First-principles data

formula; symmetry; system; method; remark; result; experiment
Hg2Cd4S5Se; No. 156; -; PET-OMat-S (machine-learned potential); -; "C44 14.71 GPa; polycrystalline Poisson's ratio ν (Hill average) 0.352; longitudinal wave velocity of the polycrystalline aggregate 3.606 km s⁻¹; transverse elastic wave velocity in the polycrystal 1.723 km s⁻¹; Debye temperature ΘD from the average sound velocity 192.2 K"; -
CuMo2Nb3; No. 123; -; LDA; -; volume per atom 15.5 Å³/atom; -
TiZrPb2O6; No. 25; +1.5% biaxial strain parallel to (001), zero out-of-plane strain; LDA; doubtful; hole eff. mass (directional harmonic avg.) 0.535 m₀; -
Hg6TeS3Se2; -; freestanding sheet, under an in-plane biaxial strain of +1.6%; LDA; doubtful; E_vac − E_CBM 5.25 eV; -
Sn2TeO6; No. 162; -; rev-vdW-DF2; -; "GH 32.22 GPa; modulus of elasticity (Hill average) 81.24 GPa; C11 255.2 GPa; C12 74.93 GPa; C13 15.98 GPa"; -
InScTl2Se4; P2/m; -; PBEsol; -; formation energy -0.84 eV per atom; -
Ti2CaO4; No. 63; (001) plane strained biaxially by +0.5%; r²SCAN; -; "d_max from Ti to its first coordination shell 2.129 Å; ε⊥ (normal to the (001) plane) -0.403 %"; -
InNa3Cl6; No. 146; external pressure of 4 GPa; r2SCAN+SOC; -; calculated band gap 4.61 eV; -
ZrIn2C; No. 194; -; LDA; -; average DOS within approximately ±0.2 eV of the Fermi level 0.787 states/eV per atom; -
GeSi9C2; P3m1; -; r2SCAN+rVV10; -; formation energy 0.58 eV per atom; -
face-centered cubic Ag; -; -; r²SCAN; -; "transverse elastic wave velocity in the polycrystal 1.688 km s⁻¹; Debye temperature ΘD from the average sound velocity 219.0 K"; transverse speed of sound 1.61 km/s (isotropic), Debye temperature 225 K (compiled low-temperature limit)
Pd2AuCuSn4; P-3m1; -; SG4; -; average DOS within approximately ±0.2 eV of the Fermi level 0.349 states/eV per atom; -
Al2Ga3V3; No. 47; -; PET-OMAD-S (machine-learned potential); without LO-TO splitting; highest phonon wavenumber at q = 0 (without LO–TO splitting) 344 1/cm; -
Pt3Mo; No. 221; (001) plane strained biaxially by +1.5%; r²SCAN; -; total magnetic moment per atom 0.53 μB per atom; -
Cd3BeMg2Te6; No. 156; -1.5% biaxial strain parallel to (0001), zero out-of-plane strain; PBEsol; -; "hole eff. mass (directional harmonic avg.) 0.277 m₀; E_strained − E_unstrained 4.515 meV per atom; average in-plane stress (σxx + σyy)/2 (tensile > 0) -1.450 GPa"; -
tetragonal zircon BiVO4; I41/amd; -; r²SCAN; -; bulk modulus B 125 GPa; BiVO4 (C2/c): bulk modulus 150 GPa
PbMgBa6O2; No. 225; -; r²SCAN; -; volume per atom 33.9 Å³/atom; -
Mg5RhCu; P4/mmm; -; HSE06; -; formation energy -0.19 eV per atom; -
Pt2ZrSi2; No. 139; -; r²SCAN; -; calculated band gap 0.00 eV; -
Ta2Mn2CSi2; No. 139; -; r²SCAN; doubtful; "GH 123.9 GPa; modulus of elasticity (Hill average) 309.9 GPa; C11 393.5 GPa; C12 119.6 GPa; C13 88.71 GPa; C33 489.4 GPa"; -
AgCaTeBr; No. 166; -; PET-MAD-S 1.6+D3(BJ) (machine-learned potential); -; minimum optical phonon frequency ω_min at the Γ point (imaginary modes negative) 29.57 1/cm; -
InTi8C4; No. 87; -; r²SCAN; -; formation energy -0.80 eV per atom; -
HfAl2BaO6; No. 123; -; TASK; -; calculated smallest direct gap 3.635 eV; -
PdPtCo2; No. 123; spin polarisation off; LDA; -; volume per atom 12.1 Å³/atom; -